Computed values

| formula | space group | system | method | remark | result | measured |
|---|---|---|---|---|---|---|
| Zn7Se2Te5 | #160 | - | PET-OMat-S (machine-learned potential) | - | bulk modulus B0 45 GPa | - |
| Ba2Au3Bi3O8 | #155 | - | MACE-MPA-0 (machine-learned potential) | - | frequency of the lowest Γ-point optical mode (negative values denote imaginary frequencies) -210.3 1/cm | - |
| Y2O3 | R-3c | +0.75% biaxial strain in the (0001) plane | DFT-PBEsol | - | effective mass of electrons 0.48 m_0 | - |
| SrLaFe2O6 | #123 | FM | DFT-r2SCAN | - | net magnetic moment μ 0.88 μB/atom | - |
| β-Li3PO4 | - | (100)-plane biaxial strain: +1.5%, cell clamped out of plane | DFT-PBE | - | calculated energy gap 5.75 eV | unstrained Li3PO4 (Pnma): optical gap = 8.37 eV (single crystal, 78 K, optical absorption edge at K = 100 cm-1) |
| ScGe2SbS5 | #156 | - | DFT (LDA) | doubtful: it includes the strain energy of another functional's geometry | formation enthalpy -0.80 eV per atom | - |
| ReSSe | #186 | - | DFT (LDA) | doubtful: it includes the strain energy of another functional's geometry | formation enthalpy -0.31 eV per atom | - |
| In2Ga2Se3Te | P3m1 | +2.25% shear strain between [1-100] and [0001] | r2SCAN+D3(BJ) | - | ΔE vs. the undeformed cell 0.405 meV per atom; shearing stress (τ) 0.195 GPa | - |